First-principles data

formula & symmetry & system & theory & remark & result & observed \\
\hline
Lu2BiAsO8 & C2 & - & HSE12 & - & theoretical smallest direct gap 3.620 eV & - \\
InAl3P4 & No. 25 & - & r²SCAN+D3(BJ) & - & theoretical smallest direct gap 1.851 eV & - \\
Al7As5Sb2 & R3m & at 6 GPa & PET-OMat-S (machine-learned potential) & - & lowest optical phonon at the zone centre (negative if imaginary) 28.73 cm⁻¹ & - \\
CaMg2Ag2 & No. 139 & +1% biaxial strain in the (100) plane & r2SCAN meta-GGA & - & lowest optical phonon at the zone centre (negative if imaginary) 80.92 cm⁻¹ & - \\
CaCdSn2P4 & No. 82 & - & r2SCAN meta-GGA & - & mean electron mass 0.14 electron masses & - \\
TiSiO4 & No. 82 & - & rigid-ion Morse (force field) & - & bulk modulus 109 GPa & - \\
Ti2B & No. 160 & - & r2SCAN meta-GGA & - & energy of formation -0.52 eV per atom & - \\
ScRhFeCd & No. 216 & - & HISS & - & net moment 0.60 μB per atom & - \\
HgCd6SeTe6 & R3m & - & TM & doubtful: it includes the strain energy of another functional's geometry & energy of formation -0.30 eV per atom & - \\
Sc2Si & P-62m & - & TPSS & - & density of states within about 0.2 eV of the Fermi level 1.268 states/eV per atom & - \\
Al2SSe2 & No. 9 & +2% biaxial strain in the (010) plane, other dimensions held & TASK & - & theoretical band gap 4.42 eV & - \\
BaSbO3 & R-3 & - & HISS & - & theoretical band gap 2.21 eV & BaSbO3 (breathing-distorted cubic perovskite, Fm-3m): smallest direct gap = 2.54 eV (powder, 300 K, diffuse reflectance spectroscopy) \\
YBr3 & No. 148 & - & HISS & - & theoretical band gap 5.57 eV & - \\
Li3F2Cl & No. 164 & - & r2SCAN meta-GGA & - & volume 10.7 Å³ per atom & - \\
Sr2Ge3Al5 & No. 115 & - & PET-MAD-S 1.6 (machine-learned potential) & - & energy of formation -0.26 eV per atom & - \\
SrCaF4 & No. 65 & - & evGW@r²SCAN & - & theoretical smallest direct gap 11.55 eV & - \\
Ba2SH2 & No. 164 & - & DFT-LDA & without LO-TO splitting & top optical phonon 765 cm⁻¹ & - \\
Li2Pb2S3 & C2/m & - & r2SCAN meta-GGA & - & hole mass (harmonic mean over directions) 0.661 m_e & - \\
Ta3Os2RuFe3Zn3 & Imm2 & - & PBEsol+DMFT & - & theoretical band gap 0.00 eV & - \\
RbNaSe & No. 129 & - & r2SCAN meta-GGA & - & volume 30.9 Å³ per atom & - \\
Zr3C & No. 12 & - & vdW-DF3-opt2 & - & volume 18.8 Å³ per atom & - \\
MoSiGe & No. 153 & at 9 GPa & PET-OMat-S+D3(BJ) (machine-learned potential) & - & lowest optical phonon at the zone centre (negative if imaginary) 153.3 cm⁻¹ & - \\
AlIn3P2AsSb & No. 1 & +2% uniaxial strain along [010] & PBEsol+D3 & - & theoretical smallest direct gap 0.357 eV & - \\
LaAlPAs & R3m & - & sX-LDA & - & theoretical smallest direct gap 1.575 eV & - \\
MgZn2In2O6 & No. 160 & - & HISS & - & theoretical band gap 3.44 eV & - \\
BeTe & No. 216 & +0.5% biaxial strain in the (111) plane & r2SCAN meta-GGA & - & volume 22.9 Å³ per atom & - \\
V2TiSiC4 & P3m1 & on the lattice of Ta2TiSiC4 & r2SCAN meta-GGA & - & mean distance to the nearest neighbour 1.983 Å; mean distance from the V site to its 4 nearest neighbours 2.016 Å & - \\
In2AlGaS4 & No. 1 & - & BEEF-vdW & - & theoretical band gap 1.38 eV & - \\
HfV3CN2 & No. 44 & - & DFT (PBEsol) & - & theoretical band gap 0.00 eV & - \\
La2Cu2GeSi & No. 99 & - & DFT (PBEsol) & - & resistivity times mean free path, ρλ (in the basal plane) 20.42 10⁻¹⁶ Ω m²; resistivity times mean free path, ρλ (along c) 54.68 10⁻¹⁶ Ω m²; Poisson's ratio (Hill average) 0.270; longitudinal speed of sound in a polycrystal 4.094 km/s; transverse speed of sound in a polycrystal 2.297 km/s; elastic Debye temperature 277.6 K & - \\
Mo3Cu2Al3 & No. 156 & - & HSE06 hybrid DFT & - & density of states within about 0.2 eV of the Fermi level 0.447 states/eV per atom & - \\
La2Al3Si & No. 25 & - & HISS & without LO-TO splitting & top optical phonon 433 cm⁻¹ & - \\